Simulation summary

We ran PBEsol+DMFT on trigonal Ba3SrRh2O9 [P-3m1] (at 6 GPa) and found that its computed bandgap energy is 0.00 eV.
We ran GGA-PBEsol on hexagonal TaW2C2 [P6_3/mmc] and found that its formation enthalpy is -0.04 eV per atom.
When Pb4MnSe2Te3 [I4mm] (-1.2% biaxial strain in the (001) plane) is calculated with r²SCAN (remark: not the ground state), the total magnetic moment per atom is 0.50 μ_B/atom.
When orthorhombic MnCoNi14 [Amm2] (-3.6% strain along [010], no Poisson relaxation) is calculated with GGA-PBEsol, the mean density of states in a window of roughly ±0.4 eV centred on EF is 1.439 states/eV per atom, the spin polarization near the Fermi level is -46.10 %, the max. atomic spin moment ms is 2.764 μ_B, the energy difference ΔE with respect to the unstrained lattice is 18.26 meV per atom and the uniaxial stress (tension positive) is -16.52 GPa.
We ran SevenNet-0 (machine-learned potential) on orthorhombic Pd6AuCu2Sn3 [Pmmm] (-0.75% (010) biaxial strain) and found that its lowest optical-branch frequency at the BZ center (negative for an imaginary mode) is 26.33 1/cm.
When KMnVF6 [P312] (-3% biaxial strain in the (0001) plane) is calculated with LDA+U, the computed bandgap energy is 1.89 eV.
We ran r²SCAN on tetragonal Rh8CuNi [P4/mmm] (at 8 GPa) and found that its volume is 12.9 Å3/atom.
We ran DD-RSH-CAM on GeS2 [I-42d] and found that its computed min. direct gap is 4.556 eV.
We ran r²SCAN on orthorhombic ordered Sr2Ag3Al0.5Ga0.5 [Fmm2] and found that its mean density of states in a window of roughly ±0.4 eV centred on EF is 0.537 states/eV per atom.
We ran MS-B86bl on rhombohedral YCuO3 [R-3c] and found that its reflectance at 589 nm is 28.70 %, its optical constant n at 589 nm is 1.638, its imaginary refractive index (589 nm) is 1.493, its optical constant n at 193 nm is 2.392 and its imaginary refractive index (193 nm) is 0.438.
When Ag4SiCO6 [Pm] is calculated with OFR2, the lowest photon energy hν with α ≥ 10 μm⁻¹ is 2.273 eV, the reflectance at 589 nm is 20.41 %, the optical constant n at 589 nm is 2.594, the imaginary refractive index (589 nm) is 0.345, the optical constant n at 193 nm is 1.912 and the imaginary refractive index (193 nm) is 1.016.
When orthorhombic Ta5Mo [Cmmm] (at 4 GPa) is calculated with r²SCAN, the longest Mo–X distance (X = first-shell neighbor) is 2.821 Å and the relative volume change is -1.825 %.
We ran HSE on Ba2SrTlO [P4/mmm] and found that its formation enthalpy is -1.27 eV per atom.
We ran GGA-PBEsol on hexagonal AlAuB4 [P6/mmm] (at 9 GPa) and found that its mean density of states in a window of roughly ±0.2 eV centred on EF is 0.126 states/eV per atom.
When BaEu2Cu6Al3 [C2/m] is calculated with PBEsol+SOC, the mean density of states in a window of roughly ±0.4 eV centred on EF is 1.254 states/eV per atom, the max. atomic spin moment ms is 6.505 μ_B and the magnitude of the largest atomic orbital magnetic moment is 0.428 μ_B.
We ran r²SCAN on Co2B [I4/mcm] (+2.4% biaxial strain in the (001) plane, other dimensions held) and found that its mean density of states in a window of roughly ±0.2 eV centred on EF is 0.549 states/eV per atom, its spin polarization near the Fermi level is -61.57 % and its max. atomic spin moment ms is 1.497 μ_B. Measurements on unstrained Co2B (tetragonal I4/mcm) find an ordered moment of 0.76 μB (for Co, magnetization).
When tetragonal Ni3Au4 [I4/mmm] (spins antiparallel between neighbouring (110) planes) is calculated with r²SCAN (remark: doubtful: it includes the strain energy of another functional's geometry), the total energy relative to the FM-initialised calculation is 44.49 meV per Ni atom.
We ran LAK on tetragonal Fe2NiSn [P4/mmm] and found that its computed bandgap energy is 0.00 eV.
We ran HSE on tetragonal ordered Mg0.25Cd0.25Zn0.5O [I-42m] and found that its computed min. direct gap is 2.469 eV and its orientationally averaged effective hole mass (harmonic average) is 0.934 m0.
We ran rVV10 on C7Br9N [Fdd2] and found that its orientationally averaged effective hole mass (harmonic average) is 4.029 m0.
We ran PET-OMat-S (machine-learned potential) on hexagonal LaNiGe [P6_3/mmc] and found that its C44 is 29.33 GPa, its Hill-averaged Poisson ratio is 0.368, its polycrystalline longitudinal elastic wave velocity vl is 4.040 km/s, its transverse elastic wave velocity in the polycrystal is 1.847 km/s and its θD^el is 223.5 K.
When Fe4Ni3 [I4/mmm] (-3.6% uniaxial strain along [001]) is calculated with r²SCAN, the total magnetic moment per atom is 1.89 μ_B/atom.
When Ta3Ti5 [R32] is calculated with GGA-PBEsol, the mean density of states in a window of roughly ±0.2 eV centred on EF is 1.457 states/eV per atom.
We ran PET-OMat-S (machine-learned potential) on orthorhombic Sc2Co2Zn [Immm] and found that its formation enthalpy is -0.36 eV per atom.
When trigonal ordered Zr0.75Ti0.25As [P3m1] (at 5 GPa) is calculated with r²SCAN, the relative volume change is -3.652 %.
We ran OFR2 on MgPd5Al4 [P4/mmm] (-3% biaxial strain in the (100) plane) and found that its mean density of states in a window of roughly ±0.2 eV centred on EF is 0.344 states/eV per atom and its average in-plane stress (tensile positive) is -3.464 GPa.
When monoclinic HfTa2Pt2S10 [C2/m] (at 3 GPa) is calculated with r2SCAN+D3(BJ), the reflectance at 589 nm is 38.67 %, the optical constant n at 589 nm is 3.311, the imaginary refractive index (589 nm) is 1.735, the optical constant n at 193 nm is 2.081 and the imaginary refractive index (193 nm) is 1.632.
We ran MS-B86bl on tetragonal Ca5Bi2O2 [P4/mmm] and found that its volume is 25.1 Å3/atom.
When delta′-Ti2N [I4_1/amd] (-1.2% uniaxial deformation along [001]) is calculated with GGA-PBEsol, the volume is 12.2 Å3/atom. Experimentally, unstrained Ti2N (I41/amd) has a volume of 12.58 Å³/atom (diffraction).
We ran GGA-PBEsol on tetragonal ScNi2Si3 [I4/mmm] (+2% uniaxial deformation along [100]) and found that its mean density of states in a window of roughly ±0.4 eV centred on EF is 0.487 states/eV per atom, its energy difference ΔE with respect to the unstrained lattice is 3.054 meV per atom and its uniaxial stress (tension positive) is 3.550 GPa.
When orthorhombic Ti3GaN [Cmcm] is calculated with GGA-PBEsol, the volume is 13.3 Å3/atom.
We ran PBEsol0 on In4B2P5As [P3m1] (remark: doubtful: the k-mesh, or the interpolation on it, may be too coarse) and found that its computed bandgap energy is 0.52 eV.